DFT results

| crystal | space group | case | functional | volume [Å³ per atom] | experiment |
|---|---|---|---|---|---|
| tetragonal MgMoCo | P4/nmm | - | r2SCAN | 15.8 | - |
| monoclinic WO₂ | P2₁/c | no spin | r2SCAN | 11.1 | WO2 (P21/c): volume = 11.09 Å³/atom (diffraction) |
| Au2IrWSe6 | Pm | - | r2SCAN+rVV10 | 23.2 | - |
| tetragonal LaCr₃ | I4/mmm | - | r2SCAN | 18.6 | - |
| trigonal VSnAs₂ | P3 | - | r2SCAN+rVV10 | 20.2 | - |
| orthorhombic YMoO₃ | Pnma | - | r2SCAN+U | 12.4 | - |
| orthorhombic YMnTe₃ | Pnma | - | r2SCAN+rVV10 | 28.0 | - |
| orthorhombic Ho₄Ga₂AlSi₂ | Amm2 | - | r2SCAN | 21.3 | - |
| Zn2AuSbO6 | P21/c | - | r2SCAN+rVV10 | 11.7 | - |
| triclinic Ta₂NbO₈ | P1̄ | - | r2SCAN | 13.3 | - |
| monoclinic ZnAl₂SiO₆ | P2/c | - | r2SCAN | 9.4 | - |
| rhombohedral MgFeInO₄ | R3m | - | r2SCAN+U | 11.8 | - |
| orthorhombic Cu₂VO₅ | Pnnm | - | HSE06 | 13.4 | - |
| monoclinic Co₄Sn₅ | C2/m | - | r2SCAN | 24.6 | - |
| monoclinic YAl₃Te₆ | P2₁/c | no spin | r2SCAN+rVV10 | 34.9 | - |
| tetragonal Ba₂AgTaO₅ | I4/mmm | - | r2SCAN | 16.6 | - |
| triclinic ZrMoO₅ | P1̄ | - | r2SCAN+rVV10 | 12.2 | - |
| tetragonal Mg₅Se₃ | P4/nmm | - | r2SCAN+rVV10 | 21.1 | - |
| tetragonal AgSn₂ | I4/mcm | no spin | r2SCAN+rVV10 | 23.3 | - |
| YPSe3 | P21 | - | r2SCAN+rVV10 | 25.6 | - |
| Zr2P4O11F6 | P21/m | - | r2SCAN+rVV10 | 13.5 | - |
| tetragonal Y₂BeSi₂ | P4/mbm | - | r2SCAN | 19.4 | - |
| triclinic Sr₆Nb₄O₁₅ | P1̄ | - | r2SCAN | 13.8 | - |
| tetragonal TaSn | P4/m | - | r2SCAN | 20.0 | - |